DFT results

In2Ga2SSe3 [P3m1], +2% biaxial strain in the (0001) plane by PBEsol => calculated minimum direct energy gap 0.326 eV
Ga$_2$Se$_3$ (gallium sesquiselenide) [R$\bar{3}$c, #167], under 0.5 GPa by PBEsol => N(E$_F$) 0.015 states/eV per atom
ordered KCl$_{0.5}$Br$_{0.5}$ [R$\bar{3}$m, #166] by HSE06@PBE => calculated minimum direct energy gap 5.777 eV
Ga2AlAs3 [P3m1], +3% biaxial strain in the (0001) plane by r2SCAN+rVV10 => energy relative to the unstrained structure 20.31 meV per atom, average in-plane stress (tensile positive) 4.640 GPa
ZrLi [Pm$\bar{3}$m, #221], cell parameters taken from ZrRu by MACE-MPA-0 (machine-learned potential) => isotropic aggregate V$_P$ 4.735 km s⁻¹, polycrystalline transverse sound velocity 2.536 km s⁻¹, Debye temperature (elastic) 324.1 K
SnSc$_2$Se$_4$, sheet by HSE06 => calculated minimum direct energy gap 1.306 eV
LaPt$_3$Ga$_2$ [P6/mmm, #191], (0001) plane strained biaxially by +1% by r2SCAN => average volume per atom 19 Å³ per atom
ordered Hf$_{0.25}$Ti$_{0.75}$N [P4/mmm, #123], (100) plane strained biaxially by +1.5% by PBE => D(E) averaged from about 0.2 eV below to about 0.2 eV above E$_F$ 0.435 states/eV per atom, energy relative to the unstrained structure 7.248 meV per atom, average in-plane stress (tensile positive) 7.546 GPa
Mg$_2$TlAl [F$\bar{4}$3m, #216] by PBEsol+D3(BJ)-ATM => formation energy 0.1 eV per atom
C3Si [P3m1] by PET-MAD-S 1.6 (machine-learned potential) => average volume per atom 8 Å³ per atom
chalcopyrite MgSiP2 [I-42d] by rev-vdW-DF2 => calculated minimum direct energy gap 1.412 eV; vs experiment: band gap = 2.34 eV (chalcopyrite, UV-vis-NIR transmittance)
tetragonal Be$_{12}$Ti by PBEsol => average volume per atom 9 Å³ per atom
MnPtSe$_2$ [P$\bar{3}$m1, #164] by PBE => average nearest-neighbor distance ⟨d$_{NN}$⟩ 2.657 Å, lattice parameter along the a axis 3.926 Å, lattice constant c 5.603 Å, ⟨d$_{NN}$⟩ (Se site, 6-fold coordination) 2.665 Å
WMo3O12 [Pm] by r2SCAN+rVV10 => average volume per atom 12 Å³ per atom
Na2MgSi2O6 [R-3] by MACE-MPA-0 (machine-learned potential) => bulk modulus B$_0$ 56 GPa
Zr2Ti3N5 [R-3m], +0.5% biaxial strain in the (0001) plane by PBE => average volume per atom 11 Å³ per atom
Ba$_2$AuGaCl$_8$ [P4mm, #99] by PBE+D3(BJ) => average volume per atom 27 Å³ per atom
TiPtS2Se2 [P2/m] by PBE+D3(BJ) => crystallographic density D$_x$ 6.523 g/cm3, average nearest-neighbor distance ⟨d$_{NN}$⟩ 2.456 Å, lattice parameter along the a axis 5.672 Å, cell parameter along the b axis 3.549 Å, lattice constant c 5.896 Å, cell angle beta (conventional cell) 94.19 degrees
LiBaVF6 [P-31c] by PBE+U => formation energy -3.6 eV per atom
cubic perovskite strontium hafnium oxide by PBE => calculated energy band gap 3.7 eV; vs experiment: band gap = 6.1 eV (cubic perovskite)
MnSe [P63/mmc], +2.4% biaxial strain in the (11-20) plane by PBEsol (remark: not the ground state) => lattice parameter along the a axis 3.816 Å, lattice constant c 5.805 Å, crystallographic density D$_x$ 6.201 g/cm3, average nearest-neighbor distance ⟨d$_{NN}$⟩ 2.605 Å, minimum distance from Se to its nearest neighbors 2.605 Å, longest Se bond length in the first coordination shell 2.650 Å; vs experiment: unstrained MnSe (NiAs type, P63/mmc): a = 3.87, c = 6.3 Å (powder, 4.2 K, neutron diffraction); unstrained MnSe (cubic, Fm-3m): density = 5.45 g/cm³ (298 K)
TaW$_2$ [Fmmm, #69], (001) plane strained biaxially by +0.75% by LDA => average volume per atom 16 Å³ per atom
ordered WS$_{0.75}$Se$_{1.25}$ [Cm, #8] by GFN1-xTB (tight binding) => calculated energy band gap 1.5 eV
KSrZrNbO$_6$ [P4/nmm, #129], (001) plane strained biaxially by +1.5% by r2SCAN (remark: doubtful) => effective mass of electrons 0.48 mₑ
Au$_4$InSn [C2, #5] by PBEsol => formation energy -0.1 eV per atom
LiGaZr$_2$O$_6$ [P4/mmm, #123] by SevenNet-0 (machine-learned potential) => wavenumber of the lowest-lying optical phonon at the Brillouin zone centre (negative if imaginary) -266.3 cm⁻¹
Hf$_2$Zr$_3$In [P$\bar{6}$m2, #187] by PET-OMat-S (machine-learned potential) => G$_{VRH}$ 43.19 GPa, Hill Young's modulus E$_H$ 112.1 GPa, second-order elastic constant C$_{11}$ 147.0 GPa, second-order elastic constant C$_{12}$ 67.55 GPa, second-order elastic constant C$_{13}$ 56.46 GPa, second-order elastic constant C$_{33}$ 179.8 GPa
CuHgSBr [Pmma, #51], +3% biaxial (100) strain at constant perpendicular cell length by revTPSS => calculated minimum direct energy gap 0.501 eV
Sn3MoS8 [P-6m2] by r2SCAN+D3(BJ) => average volume per atom 21 Å³ per atom
ordered Mo$_{0.25}$W$_{0.75}$ [Fm$\bar{3}$m, #225], +2% biaxial (001) strain at constant perpendicular cell length by PBEsol => calculated energy band gap 0.0 eV
SrRuO$_3$ (monostrontium ruthenate) [I4/mcm, #140], (001) plane strained biaxially by +0.8% by MACE-MPA-0 (machine-learned potential) => average volume per atom 13 Å³ per atom; vs experiment: unstrained SrRuO3 (Pnma): volume = 12.08 Å³/atom (diffraction)
La$_2$O$_3$ (lanthanum sesquioxide) [P6/mmm, #191], relaxed from P321 by PBE => calculated energy band gap 1.6 eV; vs experiment: La2O3 (P-3m1): band gap = 6.0 eV